{"formula": "tetragonal Co2GaY3", "sg": "P4/mmm", "xc": "PBEsol", "formation enthalpy [eV per atom]": -0.28}
{"formula": "ZrGeO4", "sg": "Cmmm", "case": "+3% biaxial strain in the (001) plane", "xc": "rigid-ion Morse (force field)", "mean atomic volume [A^3/atom]": 11.5, "expt.": "unstrained ZrGeO4 (I41/a): volume 10.41 Å³/atom (diffraction)"}